Task: estimate the DFT-r2SCAN result for ZnSc₂Te (No. 63) (remark: the magnetic order is undecided).
Answer: maximum on-site magnetic moment 0.13 μB, spontaneous magnetization 0.06 T, absolute spin polarisation at the Fermi level 19 % and energy gain of the FM state over the most stable alternative spin configuration 2 meV per magnetic atom

Q: What does DFT-r2SCAN give for RhZnO₃ (No. 148) (remark: the magnetic order is undecided)?
A: The maximum on-site magnetic moment is 0.49 μB, the spontaneous magnetization is 0.22 T, the absolute spin polarisation at the Fermi level is 99 % and the energy gain of the FM state over the most stable alternative spin configuration is 5 meV per magnetic atom.

Task: estimate the r2SCAN+U result for β-MnTe₂O₅.
Answer: maximum on-site magnetic moment 4.25 μB, spontaneous magnetization 0.00 T and energy gain of the FM state over the most stable alternative spin configuration -2 meV per magnetic atom

Task: estimate the DFT-r2SCAN result for Al₂FeTc (No. 225).
Answer: maximum on-site magnetic moment 2.33 μB, spontaneous magnetization 0.00 T, absolute spin polarisation at the Fermi level 0.00 % and energy gain of the FM state over the most stable alternative spin configuration -32 meV per magnetic atom

Q: What does DFT-r2SCAN give for TiVMoN3 (P-6) (remark: the magnetic order is undecided)?
A: The maximum on-site magnetic moment is 0.20 μB, the spontaneous magnetization is 0.00 T, the absolute spin polarisation at the Fermi level is 0.00 % and the energy gain of the FM state over the most stable alternative spin configuration is -1 meV per magnetic atom.

Q: What does r2SCAN+U give for WO2 (P21/c)?
A: The maximum on-site magnetic moment is 0.62 μB and the spontaneous magnetization is 0.00 T.

Task: estimate the DFT-r2SCAN result for AlCo₁₄ (No. 136).
Answer: maximum on-site magnetic moment 2.05 μB, spontaneous magnetization 1.77 T, absolute spin polarisation at the Fermi level 68 % and energy gain of the FM state over the most stable alternative spin configuration 180 meV per magnetic atom

Q: What does r2SCAN+rVV10 give for Ba₂O₁₀ (No. 12) (remark: the magnetic order is undecided)?
A: The maximum on-site magnetic moment is 0.52 μB, the spontaneous magnetization is 0.38 T, the absolute spin polarisation at the Fermi level is 100 % and the energy gain of the FM state over the most stable alternative spin configuration is 3 meV per magnetic atom.

Q: What does DFT-r2SCAN give for CoFe₄ (No. 139)?
A: The maximum on-site magnetic moment is 2.90 μB, the spontaneous magnetization is 2.51 T, the absolute spin polarisation at the Fermi level is 39 % and the energy gain of the FM state over the most stable alternative spin configuration is 151 meV per magnetic atom.

Q: What does r2SCAN+U give for LaNiO₄ (No. 2)?
A: The maximum on-site magnetic moment is 0.92 μB, the spontaneous magnetization is 0.00 T and the energy gain of the FM state over the most stable alternative spin configuration is -5 meV per magnetic atom.

Task: estimate the DFT-r2SCAN result for TiLuO₃ (No. 148) (remark: the magnetic order is undecided).
Answer: maximum on-site magnetic moment 0.66 μB, spontaneous magnetization 0.19 T and energy gain of the FM state over the most stable alternative spin configuration 0.0 meV per magnetic atom

Task: estimate the DFT-r2SCAN result for Ga₃IrRh₃Mn (No. 227).
Answer: maximum on-site magnetic moment 3.91 μB, spontaneous magnetization 0.49 T, absolute spin polarisation at the Fermi level 10 % and energy gain of the FM state over the most stable alternative spin configuration 40 meV per magnetic atom

Q: What does DFT-r2SCAN give for Co2NiGe3 (Cmmm) (remark: the magnetic order is undecided)?
A: The maximum on-site magnetic moment is 0.37 μB, the spontaneous magnetization is 0.00 T, the absolute spin polarisation at the Fermi level is 0.00 % and the energy gain of the FM state over the most stable alternative spin configuration is -2 meV per magnetic atom.

Task: estimate the DFT-r2SCAN result for VPd₂O₆ (No. 136).
Answer: maximum on-site magnetic moment 0.57 μB, spontaneous magnetization 0.00 T and energy gain of the FM state over the most stable alternative spin configuration -22 meV per magnetic atom

Experimentally, ScMn6Ge6 (P6/mmm) has an ordered moment of 2.12 μB (for Mn, 1.5 K, neutron powder diffraction).
Q: What does DFT-r2SCAN give for ScMn6Ge6 (P6/mmm)?
A: The maximum on-site magnetic moment is 2.42 μB, the spontaneous magnetization is 0.00 T, the absolute spin polarisation at the Fermi level is 0.00 % and the energy gain of the FM state over the most stable alternative spin configuration is -15 meV per magnetic atom.

Task: estimate the DFT-r2SCAN result for GaTi₆C₃ (No. 11) (remark: the magnetic order is undecided).
Answer: maximum on-site magnetic moment 0.09 μB, spontaneous magnetization 0.04 T and absolute spin polarisation at the Fermi level 9 %